Co3InN (Pm-3m), on the lattice of Co3PdN / M06-SX / magnetic moment 0.60 μB/atom
SrAl2O4 (Pnma), at 5 GPa / vdW-DF3-opt1 / volume 9.9 Å³/atom [measured: SrAl2O4 (P21) at ambient pressure: volume = 13.71 Å³/atom (diffraction)]
BaScAgS2Se (Cmcm, No. 63), at 1 GPa / PBEsol (remark: doubtful) / mean electronic relative permittivity 8.125 / long-wavelength refractive index (mean over directions) 2.850
Mg4ZnO5 (R-3m) / r2SCAN (remark: without LO-TO splitting) / highest zone-center phonon 687 cm-1
ordered W1.5Mo1.5Al (R32, No. 155) / HSE06 / elastic constant C33 426.9 GPa / elastic constant C44 166.2 GPa / Poisson's ratio (Hill average) 0.263 / longitudinal speed of sound in a polycrystal 6.095 km/s / transverse speed of sound in a polycrystal 3.456 km/s / elastic Debye temperature 463.1 K
Pt2Si (I4/mmm, No. 139) / MS-B86bl / formation energy -0.75 eV/atom [measured: formation enthalpy = -213.4 kJ/mol]
Cd2GaPN4 (Pmn21) / r2SCAN / volume 12.3 Å³/atom
Cs3Au2Br (P4/mmm) / HLE16 / electron effective mass 0.57 m_e
La2ScRhZn2 (I4/mmm, No. 139) / LDA / density of states within about 0.4 eV of the Fermi level 0.907 states/eV per atom
TiIr (Cmcm, No. 63) / r2SCAN / density 13.42 g/cm³ / mean distance to the nearest neighbour 2.645 Å / lattice constant a 6.897 Å / lattice constant b 8.192 Å / lattice constant c 4.207 Å / shortest distance from Ir to another atom 2.635 Å
ordered In0.5Ga0.5P0.25Sb0.75 (P3m1, No. 156) / HSE06 / volume 29.6 Å³/atom
Ga2AsN (Cm, No. 8) / r2SCAN+rVV10 / energy of mixing from GaN and GaAs in the P63mc structure 196.8 meV/atom
SrCa2P2 (P-3m1, No. 164) / r2SCAN / elastic constant C13 29.71 GPa / elastic constant C33 53.54 GPa / elastic constant C44 35.76 GPa / Poisson's ratio (Hill average) 0.259 / longitudinal speed of sound in a polycrystal 5.402 km/s / transverse speed of sound in a polycrystal 3.079 km/s
La2GaSi2 (P4/mbm), on the lattice of Y2GaSi2 / HSE06 / calculated band gap 0.00 eV
SrAg2Se2 (P-3m1, No. 164) / PBEsol / formation energy -0.86 eV/atom
GeSb2Se4 (R-3m), -0.75% uniaxial strain along [0001] / r2SCAN+rVV10 / volume 25.6 Å³/atom
Bi2Te3 (P21/m) / r2SCAN / mean distance from the Te site to its first shell of neighbours 3.173 Å
beta-cristobalite SiO2 (I-42d), +3% uniaxial strain along [100] / PBEsol / lowest optical phonon at the zone centre (negative if imaginary) 98.89 cm⁻¹
Sn3PO4F3 (R3, No. 146) / HSE06 / calculated smallest direct gap 4.920 eV [measured: optical gap = 4.31 eV (at room temperature, by diffuse reflectance, on a powder)]
LiHfPtAl (F-43m, No. 216) / GW (G₀W₀@HSE06) / calculated smallest direct gap 2.571 eV
Ba2Lu2O5 (P4/mmm, No. 123) / r2SCAN / electron effective mass 0.68 m_e
Sc3Sb2Se (P-3m1, No. 164) / HSE06 (remark: doubtful: the k-mesh, or the interpolation on it, may be too coarse) / density of states within about 0.2 eV of the Fermi level 0.294 states/eV per atom
Cs2Zn2SnTe4 (C2/m, No. 12) / PET-OMAD-S (machine-learned potential) / volume 34.6 Å³/atom
ordered Sr0.5Ca1.5Zn (P4mm, No. 99) / HSE06 / elastic constant C33 32.97 GPa / elastic constant C44 18.11 GPa / Poisson's ratio (Hill average) 0.224 / longitudinal speed of sound in a polycrystal 3.885 km/s / transverse speed of sound in a polycrystal 2.317 km/s / elastic Debye temperature 238.3 K